First-principles data

Pt substituting for Cu in Mg2CuGaS4 (I-42m) (1 in 5) was studied in r2SCAN, where its lattice parameter a equals 5.552 Å, its unit-cell parameter c equals 10.75 Å, its average distance from the dopant site to its 4 nearest neighbors equals 2.423 Å and its per-atom volume change ΔV/V$_{0}$ equals 0.568 %.

Within HSE06, a Cu substitutional on Mg (Cu$_{\mathrm{Mg}}$) (4-fold site) in magnesium orthosilicate (Mg$_{2}$SiO$_{4}$) (Cmc2$_{1}$) (1 in 20) is found to have a lattice parameter a of 2.756 Å, a unit-cell parameter b of 9.383 Å, a unit-cell parameter c of 9.382 Å, an average distance from the dopant site to its 4 nearest neighbors of 1.971 Å and a per-atom volume change ΔV/V$_{0}$ of 0.268 %.

A Zn substitutional on Ni (Zn$_{\mathrm{Ni}}$) in wolframite-type nickel molybdate (1 in 4) was studied in r2SCAN (remark: not the ground state), where its lattice parameter a equals 4.598 Å, its unit-cell parameter b equals 5.680 Å, its unit-cell parameter c equals 4.863 Å, its average distance from the dopant site to its 6 nearest neighbors equals 2.084 Å and its per-atom volume change ΔV/V$_{0}$ equals 0.937 %.

Within r2SCAN, chalcopyrite cadmium germanium phosphide (I$\bar{4}$2d) is found to have a lattice parameter a of 5.765 Å and a unit-cell parameter c of 10.82 Å. As measured, it has a = 5.741, c = 10.775 Å.

ordered AgIn$_{0.5}$Ga$_{0.5}$SeTe (C2) was studied in HSE06, where its lattice parameter a equals 8.887 Å, its unit-cell parameter b equals 11.95 Å, its unit-cell parameter c equals 6.214 Å, its density equals 5.715 g/cm3, its average nearest-neighbour interatomic distance equals 2.579 Å and its lattice angle β of the conventional cell equals 134.3 deg.

An Ag substitutional on Zn (Ag$_{\mathrm{Zn}}$) (6-fold site) in zinc orthotitanate (Zn$_{2}$TiO$_{4}$) (P4$_{3}$22) (1 in 8) was studied in HSE06, where its lattice parameter a equals 6.019 Å, its unit-cell parameter c equals 8.537 Å, its average distance from the dopant site to its 6 nearest neighbors equals 2.257 Å and its per-atom volume change ΔV/V$_{0}$ equals 2.100 %.

MoP2 (P21) was studied in r2SCAN, where its lattice parameter a equals 3.165 Å, its unit-cell parameter b equals 4.997 Å, its unit-cell parameter c equals 5.815 Å, its density equals 5.925 g/cm3, its average nearest-neighbour interatomic distance equals 2.263 Å and its average P nearest-neighbor distance equals 2.153 Å.

Within r2SCAN, NiCu3 (I4/mmm) is found to have a lattice parameter a of 3.573 Å and a unit-cell parameter c of 6.972 Å.

A Cd substitutional on Zr (Cd$_{\mathrm{Zr}}$) (12-fold site) in Zr$_{5}$Te$_{4}$ (I4/m) (1 in 15) was studied in r2SCAN, where its lattice parameter a equals 10.89 Å, its unit-cell parameter c equals 3.832 Å, its average distance from the dopant site to its 12 nearest neighbors equals 3.177 Å and its per-atom volume change ΔV/V$_{0}$ equals -0.773 %.

Ca$_{3}$MgO$_{4}$ (P4/mmm) was studied in r2SCAN, where its lattice parameter a equals 3.332 Å and its unit-cell parameter c equals 9.309 Å.

Within PBEsol, Mo substituting for Co in inverse Heusler Mn2CoGe (F-43m) (1 in 8) (remark: doubtful) is found to have a lattice parameter a of 5.682 Å, an average distance from the dopant site to its 8 nearest neighbors of 2.518 Å and a per-atom volume change ΔV/V$_{0}$ of 1.827 %.

Mn substituting for Ru (next to 1 Co, 4 Ru, 8 Si and 1 W) in WRu3CoSi5 (P4mm) (1 in 12) was studied in r2SCAN, where its lattice parameter a equals 2.902 Å, its unit-cell parameter c equals 14.51 Å, its average distance from the dopant site to its 14 nearest neighbors equals 2.641 Å and its per-atom volume change ΔV/V$_{0}$ equals -0.674 %.

Within r2SCAN, ordered CsNa$_{0.5}$Li$_{1.5}$As (Pm) is found to have a lattice parameter a of 6.871 Å, a unit-cell parameter b of 4.635 Å and a unit-cell parameter c of 7.233 Å.

Within r2SCAN, Ir$_{3}$Pt (I4/mmm) is found to have a lattice parameter a of 3.861 Å and a unit-cell parameter c of 7.754 Å.

A Ti substitutional on W (Ti$_{\mathrm{W}}$) in NbWMo$_{2}$ (F$\bar{4}$3m) (1 in 8) was studied in r2SCAN, where its lattice parameter a equals 6.375 Å, its average distance from the dopant site to its 8 nearest neighbors equals 2.778 Å and its per-atom volume change ΔV/V$_{0}$ equals -0.002 %.

Within r2SCAN, a Pb substitutional on Al (Pb$_{\mathrm{Al}}$) (site 2 of 3) in ordered In$_{0.25}$Ga$_{0.375}$Al$_{0.375}$P (Pm) (1 in 6) is found to have a lattice parameter a of 6.916 Å, a unit-cell parameter b of 3.964 Å, a unit-cell parameter c of 13.17 Å, an average distance from the dopant site to its 4 nearest neighbors of 2.663 Å and a per-atom volume change ΔV/V$_{0}$ of 2.576 %.

Pt substituting for Ir in Mg3ZrIr4 (P4/mmm) (1 in 16) was studied in r2SCAN, where its lattice parameter a equals 4.450 Å, its unit-cell parameter c equals 6.265 Å, its average distance from the dopant site to its 8 nearest neighbors equals 2.739 Å and its per-atom volume change ΔV/V$_{0}$ equals 0.252 %.

Within r2SCAN, a Fe substitutional on Ni (Fe$_{\mathrm{Ni}}$) (site 2 of 4) in Pd$_{3}$Ni$_{7}$ (P$\bar{6}$m2) (14.3% Fe) is found to have a lattice parameter a of 2.596 Å, a unit-cell parameter c of 20.94 Å, an average distance from the dopant site to its 12 nearest neighbors of 2.546 Å and a per-atom volume change ΔV/V$_{0}$ of 0.627 %.

Ti$_{5}$Mo$_{5}$Ge$_{3}$Si$_{3}$ (Cm) was studied in r2SCAN, where its lattice parameter a equals 9.103 Å, its unit-cell parameter b equals 9.090 Å and its unit-cell parameter c equals 7.370 Å.

Ga substituting for Sn (site 1 of 2) in SrCaSn2Te4 (P2/m) (1 in 8) was studied in r2SCAN, where its lattice parameter a equals 7.894 Å, its unit-cell parameter b equals 4.546 Å, its unit-cell parameter c equals 7.996 Å, its average distance from the dopant site to its 6 nearest neighbors equals 3.265 Å and its per-atom volume change ΔV/V$_{0}$ equals -0.919 %.

monoclinic aluminum niobate was studied in r2SCAN, where its lattice parameter a equals 12.13 Å, its unit-cell parameter b equals 3.764 Å, its unit-cell parameter c equals 6.481 Å, its density equals 4.334 g/cm3, its average nearest-neighbour interatomic distance equals 1.858 Å and its lattice angle β of the conventional cell equals 107.8 deg. In the lab, it shows a = 12.156, b = 3.735, c = 6.489 Å (X-ray powder diffraction, on the paper's own axes).

A Fe substitutional on Zn (Fe$_{\mathrm{Zn}}$) in Zn$_{2}$InPN$_{4}$ (Pmn2$_{1}$) (1 in 8) was studied in HSE06, where its lattice parameter a equals 6.369 Å, its unit-cell parameter b equals 5.552 Å, its unit-cell parameter c equals 5.228 Å, its average distance from the dopant site to its 4 nearest neighbors equals 2.057 Å and its per-atom volume change ΔV/V$_{0}$ equals 0.311 %.

La$_{2}$Pt$_{3}$AuAl$_{4}$ (P$\bar{4}$m2) was studied in r2SCAN, where its lattice parameter a equals 4.421 Å and its unit-cell parameter c equals 10.17 Å.

A Hf substitutional on Ta (Hf$_{\mathrm{Ta}}$) in TaMnPt$_{2}$ (I4/mmm) (1 in 9) was studied in PBEsol, where its lattice parameter a equals 3.870 Å, its unit-cell parameter c equals 7.897 Å, its average distance from the dopant site to its 12 nearest neighbors equals 2.789 Å and its per-atom volume change ΔV/V$_{0}$ equals 0.576 %.

Within r2SCAN, PtPd$_{3}$Ga$_{4}$ (R3) is found to have a lattice parameter a of 6.956 Å and a unit-cell parameter c of 8.462 Å.

A Ru substitutional on Fe (Ru$_{\mathrm{Fe}}$) in full-Heusler Co$_{2}$FeAl (1 in 8) was studied in r2SCAN, where its lattice parameter a equals 5.683 Å, its average distance from the dopant site to its 8 nearest neighbors equals 2.485 Å and its per-atom volume change ΔV/V$_{0}$ equals 1.296 %.

A B substitutional on Ge (B$_{\mathrm{Ge}}$) in stannite copper cadmium germanium selenide (I$\bar{4}$2m) (1 in 8) was studied in r2SCAN, where its lattice parameter a equals 5.746 Å, its unit-cell parameter c equals 11.01 Å, its average distance from the dopant site to its 4 nearest neighbors equals 2.103 Å and its per-atom volume change ΔV/V$_{0}$ equals -1.643 %.

Within r2SCAN, a Ta substitutional on Ge (Ta$_{\mathrm{Ge}}$) in chalcopyrite zinc germanium arsenide (6.25% Ta) is found to have a lattice parameter a of 5.674 Å, a unit-cell parameter c of 11.24 Å, an average distance from the dopant site to its 4 nearest neighbors of 2.483 Å and a per-atom volume change ΔV/V$_{0}$ of 0.437 %.

Within r2SCAN, a Si substitutional on Ge (Si$_{\mathrm{Ge}}$) in CaYAuGe (F$\bar{4}$3m) (1 in 8) is found to have a lattice parameter a of 7.180 Å, an average distance from the dopant site to its 8 nearest neighbors of 3.099 Å and a per-atom volume change ΔV/V$_{0}$ of -0.154 %.

Y$_{2}$ScGaN (P4/mmm) was studied in r2SCAN, where its lattice parameter a equals 4.734 Å and its unit-cell parameter c equals 4.408 Å.

Within PBEsol, a La substitutional on Y (La$_{\mathrm{Y}}$) (4-fold site) in Y$_{3}$Si$_{2}$ (P4/mbm) (1 in 18) is found to have a lattice parameter a of 7.468 Å, a unit-cell parameter c of 4.145 Å, an average distance from the dopant site to its 4 nearest neighbors of 3.068 Å and a per-atom volume change ΔV/V$_{0}$ of 0.656 %.

Within r2SCAN+D3(BJ), As substituting for S (next to 3 W) in TaWS2Se2 (R3m) (25% As) is found to have a lattice parameter a of 3.333 Å, a unit-cell parameter c of 37.55 Å, an average distance from the dopant site to its 3 nearest neighbors of 2.516 Å and a per-atom volume change ΔV/V$_{0}$ of 0.956 %.